Simulation summary

Formula; Space group; Case; Theory; Result; experiment
CsAcOs4P4; P4/mmm; -; DFT-PBE; formation energy -0.58 eV/atom; -
KAs4O6Cl; P6/mmm; -; DD-r2SCANH with spin-orbit coupling; Eg^dir − Eg (DD-r2SCANH) 0.13 eV; -
monoclinic Bi2Rh; -; -; DFT-r2SCAN; net magnetic moment μ 0.00 μB per atom; -
lead(II) chloride (PbCl2); Fm-3m, #225; -; DFT-r2SCAN; average volume per atom 28.6 Å³ per atom; PbCl2 (Pnma): volume 25.91 Å³/atom (diffraction)
(110)-oriented B2 nickel monoaluminide surface; -; -; DFT-r2SCAN; "DFT-r2SCAN reaction barrier for H2 dissociation starting from the free molecule and clean surface 0.22 eV; DFT-r2SCAN transition-state energy for bond cleavage in H2 0.21 eV; H2 dissociated-state energy with the fragments next to each other (r2SCAN meta-GGA) -0.63 eV"; -
lithium disilicate (Li2Si2O5); Ccc2, #37; -; DFT-HSE06; calculated smallest direct gap 7.28 eV; -
Ni2SrAs2; I4/mmm, #139; -; DFT-r2SCAN; net magnetic moment μ 0.00 μB per atom; -
PdGa5; I4/mcm; -; DFT-r2SCAN; average volume per atom 17.1 Å³ per atom; volume 17.33 Å³/atom (diffraction)
Pt2Au; Fd-3m; -; DFT-PBE; formation energy 0.20 eV/atom; -
TiAu4Te4; P-43m, #215; -; r2SCAN+rVV10; net magnetic moment μ 0.00 μB per atom; -
(001)-oriented Nb2GeSiSb2 surface; P-4m2, #115; -; r2SCAN+rVV10; surface energy per unit area 1.17 J/m^2; -
CuAl2-type iron digermanide; -; -; DFT-r2SCAN; average volume per atom 14.3 Å³ per atom; -
TaCaSbO6; P312, #149; -; DFT-r2SCAN; "hydrogenic donor binding energy 84.66 meV; orbit radius of a donor electron in the hydrogenic model 6.6 Å; total (electronic + ionic) dielectric constant ε0 for screening of a point charge 13.2"; -
Te–Sn in 15 µm of silicon, doped to 1e14 cm⁻³; -; -; VASP (PBE, one k-point); "first defect level above the valence band maximum 0.473 eV; energy of the last level below the conduction-band edge 0.443 eV; common logarithm of the dark current -14.8 A/cm²"; -
Mo2KP2; I4/mmm, #139; -; DFT-PBE; formation energy -0.40 eV/atom; -
NaYO2; R-3m; Na vacancy; r2SCAN, against HSE06's band edges; "acceptor transition level relative to the valence band maximum 1.15 eV; depth of the defect's deepest level from the nearer band edge 1.15 eV"; -
HfO2: polar orthorhombic HfO2 with 1 Al, 1 La and 1 O added, and 2 Hf removed, in charge state −2, structure 9a4edd; -; -; DFT-r2SCAN; energy change from the start -0.29 eV; -
YLiTe2; I41/amd, #141; -; an optimally tuned hybrid (PBE-based, with a spin-orbit correction); calculated lowest direct band gap minus fundamental band gap from the optimally tuned hybrid 0.00 eV; -
Ir3ErB2; P6/mmm, #191; -; DFT-r2SCAN; "calculated density 16.00 g/cc; decomposition energy ΔEd (compound minus competing phases) 4 meV/atom; Fermi-level density of states 0.30 per eV per atom"; Ir3ErB2 (C2/m): density 16.16 g/cm³ (calculated from unit cell, X-ray diffraction)
Th3GeO8; I-42m, #121; -; DFT-HSE06; calculated E_gap 5.70 eV; -
AgYTe2; P-421m, #113; -; r2SCAN+rVV10; net magnetic moment μ 0.00 μB per atom; -
Na8O5; P4/mmm, #123; -; DFT-r2SCAN; formation energy -1.23 eV/atom; -
MnCoAl4; F222; -; DFT-r2SCAN; formation energy -0.25 eV/atom; -
MoIrPd; P2/m; -; DFT-r2SCAN; formation energy -0.20 eV/atom; -